Simulation summary

face-centered tetragonal indium (pressurized to 4 GPa) was studied in PET-OMAD-S (machine-learned potential) (remark: doubtful: it relaxed to a cell whose proportions differ from the given one's by over 8%), where its mean atomic volume equals 23.6 Å3/atom. Experimentally, In (I4/mmm) at ambient pressure has a volume of 25.49 Å³/atom (diffraction).